Computed values

According to r2SCAN, ordered Mg0.4Cd0.6S (space group I-4m2) (remark: without LO-TO splitting) has a maximum zone-center phonon frequency (no LO-TO splitting) of 388 cm^-1.

According to HSE06, Y2C electride (space group R-3m) (+3% shear strain between [11-20] and [1-100]) (remark: without LO-TO splitting) has a maximum zone-center phonon frequency (no LO-TO splitting) of 405 cm^-1.

At the LDA level, AgAlTe2 (space group P-4m2) (remark: without LO-TO splitting) shows a maximum zone-center phonon frequency (no LO-TO splitting) of 344 cm^-1.

At the r2SCAN level, Cu3Au-type TaIr3 (pressure: 4 GPa) (remark: without LO-TO splitting) shows a maximum zone-center phonon frequency (no LO-TO splitting) of 183 cm^-1.

At the BLYP level, HfAg2 (space group P4/nmm) (at 7.5 GPa) (remark: without LO-TO splitting) shows a maximum zone-center phonon frequency (no LO-TO splitting) of 173 cm^-1.

At the PET-OMAD-S+D3(BJ) (machine-learned potential) level, 2H-WSe2 (remark: without LO-TO splitting) shows a maximum zone-center phonon frequency (no LO-TO splitting) of 313 cm^-1. In experiments on it, the highest zone-centre phonon is 310 cm⁻¹ (resonant Raman scattering).

At the PET-OMat-S (machine-learned potential) level, BaLaS2F (space group P4/nmm) (-1% (100) biaxial strain) (remark: without LO-TO splitting) shows a maximum zone-center phonon frequency (no LO-TO splitting) of 358 cm^-1.

At the LDA level, ReSSe (space group C2/m) (remark: without LO-TO splitting) shows a maximum zone-center phonon frequency (no LO-TO splitting) of 364 cm^-1.

At the r2SCAN level, antiperovskite La3InO (remark: without LO-TO splitting) shows a maximum zone-center phonon frequency (no LO-TO splitting) of 331 cm^-1.

At the PBEsol level, Hf3TaO (space group Pm-3m) (+3% uniaxial strain parallel to [110]) (remark: without LO-TO splitting) shows a maximum zone-center phonon frequency (no LO-TO splitting) of 532 cm^-1.

According to r2SCAN, ZrAuAg4 (space group P6/mmm) (remark: without LO-TO splitting) has a maximum zone-center phonon frequency (no LO-TO splitting) of 186 cm^-1.

According to N12, Na2MgSiSe4 (space group I-42m) (keeping the Na2CdSiSe4 lattice) (remark: without LO-TO splitting) has a maximum zone-center phonon frequency (no LO-TO splitting) of 414 cm^-1.